[DFT (r2SCAN)] Ruddlesden–Popper NaO4PrTi: electronic density of states near the Fermi level (within about 0.4 eV) = 0.117 states/eV per atom, spin polarization around the Fermi energy = 98.73 %, highest spin magnetic moment among all atomic sites = 1.905 μB
[hybrid DFT (HSE06)] orthorhombic In3Sn5 (No. 47), neutral Sn_In (next to 2 In and 10 Sn), supercell of 32 atoms, under tin-rich conditions (remark: doubtful: it includes the strain energy of another functional's geometry): E_f = 0.53 eV
[DFT-PBEsol] orthorhombic Al3Pd (100) surface (No. 62), 13.4 Å thick film: E_vac − E_F = 4.20 eV
[r2SCAN+SOC] orthorhombic Cu3La4Ru (No. 25): calculated E_g = 0.00 eV
[DFT (r2SCAN)] tetragonal AuCuSn (100) surface (No. 139), 6.1 Å thick film (remark: doubtful): electronic density of states near the Fermi level (within about 0.2 eV) = 0.349 states/eV per atom
[DFT (r2SCAN)] hexagonal IrPZr (No. 189): calculated E_g = 0.00 eV
[HISS] Ru10CuRh5Pt4 (P3m1), far pair (remark: doubtful: it includes the strain energy of another functional's geometry): E_int of the pair (< 0 for attraction) = -0.025 eV
[DFT (r2SCAN)] orthorhombic Mn5Ni6Pt (No. 47), neutral V_Ni (next to 8 Mn and 4 Ni), 24 atoms per supercell (remark: doubtful: it relaxed to a cell whose proportions differ from the given one's by over 8%): electronic density of states near the Fermi level (within about 0.4 eV) = 0.622 states/eV per atom, spin polarization around the Fermi energy = -45.60 %, net μ_spin per cell = 46.19 μB, highest spin magnetic moment among all atomic sites = 3.829 μB
[SCAN+rVV10] tetragonal MgTi (101) surface (No. 129), 13.7 Å thick film (remark: doubtful: it includes the strain energy of another functional's geometry): surface energy per unit area = 1.56 J/m^2
[DFT-PBEsol] rock-salt PbTe (Fm-3m), Er substituting for Pb, 1 in 16: calculated largest gap near E_F = 0.431 eV, calculated energy gap between occupied and unoccupied states = 0.000 eV; vs expt.: undoped PbTe (rock salt, Fm-3m): band gap 0.19 eV (4 K, earlier experiment)
[SevenNet-0 (machine-learned potential)] monoclinic CN4Na4Si (No. 12) (remark: doubtful): volume per atom = 14.9 Å³/atom
[hybrid DFT (HSE06)] Ta2RuAl3 (P63/mmc): calculated E_g = 0.00 eV
[DFT (r2SCAN)] tetragonal Cu4Ni2Sc (101) surface (No. 139), 11.2 Å thick film: E_vac − E_F = 4.66 eV
[vdW-DF-cx] cubic N4OSr8 (No. 216): ΔE_f = -1.21 eV per atom
[hybrid DFT (HSE06)] hexagonal Co5Ge3 (10-11) surface (No. 193), 7.4 Å thick film: net magnetization = 1.00 μ_B/atom
[hybrid DFT (HSE06)] W2SeTe3 (P-3m1), neutral Te interstitial, 48-atom cell, from the pure elements (remark: doubtful: it includes the strain energy of another functional's geometry): E_f = 2.45 eV